Calculated properties

Calculations on PbCdSTe (R3m) (P = 0.5 GPa) with DFT-r2SCAN yield an atomic volume of 27.0 Å³ per atom.
With DFT-r2SCAN, we obtain for CaHOBr (P6<sub>3</sub>mc) a theoretical density of 3.273 g/cm3, an average nearest-neighbor distance of 1.771 Å, a unit cell dimension a of 3.935 Å, a lattice parameter c of 10.37 Å and a mean bond length between the Ca site and its 3 nearest neighbours of 2.356 Å.
With DFT-HSE06, we obtain for Co<sub>2</sub>AuAl<sub>4</sub> (Imm2) an average DOS within approximately ±0.2 eV of the Fermi level of 0.292 states/eV per atom.
Calculations on C4H10N2S4 (P21/c) with vdW-DF3-opt2 (remark: without LO-TO splitting) yield a maximum zone-center phonon frequency (no LO-TO splitting) of 3300 cm⁻¹.
Calculations on InGa3PSb3 (Amm2) (+1.5% biaxial strain in the (100) plane) with DFT-r2SCAN yield a first-shell Sb bond distance (max.) of 2.843 Å and a perpendicular strain ε<sub>⊥</sub> along the (100) normal of -0.761 %.
With DFT (LDA), we obtain for Pt5Pd2Zn (I4/mmm) an average DOS within approximately ±0.2 eV of the Fermi level of 1.008 states/eV per atom.
With HSE06+D3(BJ), we obtain for S<sub>2</sub>As<sub>2</sub>O<sub>9</sub> (P2<sub>1</sub>/c) (P = 2 GPa) an atomic volume of 12.7 Å³ per atom. Experimentally, S2As2O9 (P21/c) at ambient pressure has a volume of 14.13 Å³/atom (diffraction).
With DFT-r2SCAN, we obtain for Rb<sub>2</sub>SeBr<sub>6</sub> (Fm-3m) (in the Rb<sub>2</sub>SeCl<sub>6</sub> lattice) a theoretical E<sub>g</sub>^dir of 2.097 eV.
With SCAN, we obtain for V4Cr (R-3m) (-2% uniaxial strain along [0001]) an average DOS within approximately ±0.2 eV of the Fermi level of 1.429 states/eV per atom.
With DFT (LDA), we obtain for PuTl<sub>3</sub> (Pm-3m) (biaxial ε<sub>∥</sub> = +3%, (111) plane) a total magnetic moment per atom of 0.00 μB per atom.
Calculations on L12 VPd<sub>3</sub> (biaxial ε<sub>∥</sub> = +1%, (001) plane) with r2SCAN-L yield a theoretical band gap of 0.00 eV.
With r2SCAN+D3(BJ), we obtain for HfZrPdS<sub>6</sub> (P1) (biaxial ε<sub>∥</sub> = +2%, (010) plane) an electron effective mass m* of 0.44 m_e.